Calculated properties

Within r2SCANh, GdRh2Si2 (I4/mmm) is found to have a ΔH<sub>f</sub> of -1.3 eV atom⁻¹.
Within DFT (r2SCAN), cubic GaMo<sub>4</sub>S<sub>8</sub> is found to have an a-axis length of 9.790 Å. Measurements on it find a = 9.73 Å (single crystal, X-ray diffraction).
Within hybrid DFT (HSE06), cubic CsPbCl3 (Pm-3m) (on the r2SCAN+rVV10 structure) is found to have a calculated bandgap energy of 2.6 eV.
ordered Ba<sub>0.6</sub>Sr<sub>0.4</sub>TiO<sub>3</sub> (C2/m, #12) (on the r2SCAN structure) was studied in r2SCAN with independent particles and HSE06's gap, where absorption reaches 1 per μm (remark: by direct transitions alone, 0.23 eV above the indirect gap), where its calculated optical gap equals 3.49 eV. Experiment gives Ba0.6Sr0.4TiO3 (alloy, Pm-3m) an optical gap of 3.1 eV (ceramic, UV-vis absorption).
Within r2SCANh, C14 YOs2 (P63/mmc) is found to have a spin moment per Os atom of 0.26 μ_B.
Within r2SCAN0, Ca12Al14O33 (I-4) is found to have a ΔH<sub>f</sub> of -3.3 eV atom⁻¹. Experiment gives Ca12Al14O33 (I-43d) a formation enthalpy of -19374 kJ/mol (298 K).
Within PET-OMATPES (a learned potential that was trained on r2SCAN), at its own relaxed structure and not DFT's, LaCu<sub>2</sub> (P6/mmm, #191) is found to have a ΔH<sub>f</sub> of -0.2 eV atom⁻¹.
Within r2SCANh, C15 ZrMo<sub>2</sub> (Fd-3m, #227) is found to have a ΔH<sub>f</sub> of -0.1 eV atom⁻¹. Experiment gives ZrMo2 (Fd-3m) a formation enthalpy of -17.4 kJ/mol (powder, high-temperature direct synthesis calorimetry).
nickel orthosilicate spinel was studied in BLYP, where its a-axis length equals 8.205 Å. Experiment gives it a = 8.043 Å (γ (spinel), 296 K, X-ray diffraction).
BaAg<sub>2</sub>SnS<sub>4</sub> (I222, #23) was studied in optB88-vdW, where its ΔH<sub>f</sub> equals -0.9 eV atom⁻¹.
Within r2SCAN+U, MnWO4 (P2/c) (remark: without LO-TO splitting) is found to have a maximum zone-center phonon frequency (no LO-TO splitting) of 872 cm-1. In the lab, it shows a highest zone-centre phonon of 885 cm⁻¹ (wolframite, 298 K, highest Raman-active mode, Ag; infrared modes not listed, Raman spectroscopy).
Within AM05, Reuss's bound, as under hydrostatic pressure, rhodochrosite (MnCO3) (R-3c) is found to have a bulk elastic modulus of 97 GPa. Measurements on it find a bulk modulus of 114 GPa (rhodochrosite).
Within DFT (PBEsol), LaPt (Cmcm, #63) is found to have an a-axis length of 3.941 Å, a unit-cell edge length b of 10.974 Å and a unit-cell parameter c of 4.502 Å. Measurements on it find a = 3.974, b = 11.037, c = 4.558 Å (on the paper's own axes).
Within RPBE, half-Heusler yttrium platinum antimonide is found to have a mean atomic volume of 25 Å³ per atom. In experiments on it, the volume is 23.05 Å³/atom (diffraction).
Within r2SCAN-L, rock-salt neodymium nitride (remark: 4f levels left out) is found to have a calculated bandgap energy of 0.0 eV.
Heusler Pd<sub>2</sub>HfAl (Fm-3m, #225) was studied in r2SCAN, corrected for spin-orbit coupling, where its ΔH<sub>f</sub> equals -0.8 eV atom⁻¹.
BaGa2Si2O8 (C2/c) was studied in HSE06+D3, where its electronic part of the relative permittivity (ε<sub>el</sub>) equals 2.62.
Ba3GeS5 (Pnma) (on the r2SCAN+rVV10 structure) was studied in an optimally tuned hybrid with spin-orbit coupling, where its calculated minimum direct energy gap equals 3.99 eV. In experiments on it, the band gap is 3.0 eV (orthorhombic, single crystal).
A-type cerium(III) oxide was studied in SCAN, where its calculated bandgap energy equals 0.4 eV. Measurements on Ce2O3 (P-3m1) find an optical gap of 2.4 eV (at an unstated temperature, on a single crystal).
rock-salt KCl (Fm-3m) was studied in r2SCAN+rVV10, where its mean atomic volume equals 30 Å³ per atom. Measurements on it find a volume of 31.15 Å³/atom (diffraction).
Within DFT (r2SCAN), B19 TiPd is found to have an a-axis length of 4.503 Å and a unit-cell parameter c of 4.862 Å. Measurements on it find a = 4.55 Å (powder, X-ray diffraction, on the paper's own axes).
Within HSE06+D3, La<sub>3</sub>Si<sub>2</sub> (P4/mbm, #127) is found to have a net spin moment of 0.1 μB/atom.
Within r2SCAN+D3, EuAuSb (P6<sub>3</sub>/mmc, #194) is found to have a sound velocity, longitudinal of 3.21 km s⁻¹, a transverse elastic wave velocity of 1.79 km s⁻¹ and a θ<sub>Debye</sub> of 198 K.
TbMnO3 (Pnma) was studied in PBE0 (remark: 4f moments left out), where its spin moment per Mn atom equals 3.27 μ_B. Measurements on TbMnO3 (Pnma) find an ordered moment of 3.9 μB (single crystal, for Mn, 15 K, neutron diffraction).
Within DFT (r2SCAN), lithiophilite (lithium manganese phosphate) is found to have an a-axis length of 10.411 Å, a unit-cell edge length b of 6.096 Å and a unit-cell parameter c of 4.722 Å. In the lab, it shows a = 10.456 Å (olivine, powder XRD, on the paper's own axes).
Within r2SCAN+U+rVV10, chromium(III) oxychloride (CrOCl) (Pmmn, #59) is found to have a ΔH<sub>f</sub> of -1.9 eV atom⁻¹. Experiment gives it a formation enthalpy of -566.47 kJ/mol (298 K).
Within HSE06+D3, samarium aluminate perovskite is found to have a bulk elastic modulus of 209 GPa. As measured, it has a bulk modulus of 198 GPa (perovskite, isotropic aggregate).
BeAlSiO<sub>4</sub>(OH) (P2<sub>1</sub>/c, #14) was studied in PBE+D3, where its electronic part of the relative permittivity (ε<sub>el</sub>) equals 2.88.
hexagonal tungsten carbide (P-6m2, #187) was studied in LAK, where its ΔH<sub>f</sub> equals -0.1 eV atom⁻¹. When it is measured, the formation enthalpy is -38 kJ/mol, or -0.197 eV/atom (298 K).
Within SCAN, Reuss's bound, as under hydrostatic pressure, Be4Si2O7(OH)2 (Cmc21) is found to have a bulk elastic modulus of 64 GPa. Experimentally, it has a bulk modulus of 70 GPa (bertrandite, single crystal, isothermal, static compression).
rock-salt EuSe (Fm-3m) was studied in r2SCAN+rVV10, where its elastic constant C<sub>33</sub> equals 132 GPa, its elastic constant C<sub>44</sub> equals 24.3 GPa and its elastic constant C<sub>66</sub> equals 24.3 GPa. Experiment gives it a C44 of 22.8 GPa (NaCl type, single crystal).
Within BEEF-vdW, ferroelectric strontium bismuth niobate (remark: without LO-TO splitting) is found to have a maximum zone-center phonon frequency (no LO-TO splitting) of 836 cm-1.